First-principles data

| Formula | Symmetry | Case | Functional | Result | measured |
|---|---|---|---|---|---|
| CoGeNi₂Zn | No. 160 | - | r2SCAN | density 8.96 g/cm³; energy above competing phases 86 meV/atom; cohesive energy 4.00 eV/atom; states at Fermi level 0.57 per eV per atom | - |
| AcNaO₂ | No. 15 | - | r2SCAN | calculated least direct gap 3.32 eV | - |
| Mn₃RbScTe₅ | No. 4 | - | r2SCAN+rVV10 | net moment 0.00 μB per atom | - |
| F₄KMn | No. 14 | - | r2SCAN+U | density 3.18 g/cm³; energy above competing phases 9 meV/atom | - |
| B₂NdRe₂ | No. 70 | - | PBE | shear modulus 58 GPa; Young's modulus 158 GPa | - |
| CaTmNiGe3 | P6/mmm | no spin | r2SCAN | energy of formation -0.70 eV per atom | - |
| Ba3PbN | Pm-3m | - | PBE | energy of formation -0.49 eV per atom | - |
| LaOsTcO6 | P312 | - | r2SCAN | largest atomic moment 1.62 μB; magnetisation 0.00 T | - |
| La2(CN2)3 | C2/m | - | r2SCAN | net moment 0.00 μB per atom | - |
| GeSeTe | No. 9 | - | r2SCAN+rVV10 | energy of formation -0.15 eV per atom | - |
| AlCs₂LuO₄ | No. 4 | - | DD-r2SCANH with spin-orbit coupling | calculated band gap 6.81 eV | - |
| HNaO₂V₂ | No. 164 | - | r2SCAN | energy above competing phases 15 meV/atom; states at Fermi level 0.15 per eV per atom | - |
| AuCrF₆K₂ | No. 139 | - | r2SCAN+U | net moment 0.00 μB per atom | - |
| Li3MgNi4O8 | P-1 | - | r2SCAN | net moment 0.06 μB per atom | - |
| Ga₂SiTe | No. 122 | - | PBE | volume 26.7 Å³ per atom | - |
| Pb₂Pd | No. 140 | - | r2SCAN+rVV10 | net moment 0.00 μB per atom | - |
| Ge₂LiMn₂ | No. 139 | - | r2SCAN | states at Fermi level 0.413 per eV per atom | - |
| RbNaGeF6 | F-43m | - | r2SCAN+rVV10 | density 3.58 g/cm³; energy above competing phases 28 meV/atom; cohesive energy 4.24 eV/atom | - |
| B₂Ba₂MgO₆ | No. 166 | - | r2SCAN | electronic permittivity by r2SCAN 3.30 | - |
| Ag2BiTeI3 | Cm | - | r2SCAN+D4 | net moment 0.00 μB per atom | - |
| GeNaO₅Os | No. 15 | - | r2SCAN+rVV10 | volume 11.9 Å³ per atom | - |
| BaCa(CO3)2 | R-3 | - | r2SCAN | volume 14.2 Å³ per atom | BaCa(CO3)2 (P21): volume 13.45 Å³/atom (diffraction) |
| Li2MgTiO4 | P4122 | - | r2SCAN | density 3.51 g/cm³; energy above competing phases -4 meV/atom; cohesive energy 5.51 eV/atom | - |
| Si₂U₃ | No. 127 | non-spin-polarized | r2SCAN | calculated band gap 0.00 eV | Si2U3 (β, D5a, P4/mbm): band gap 0 eV (metallic, no gap) |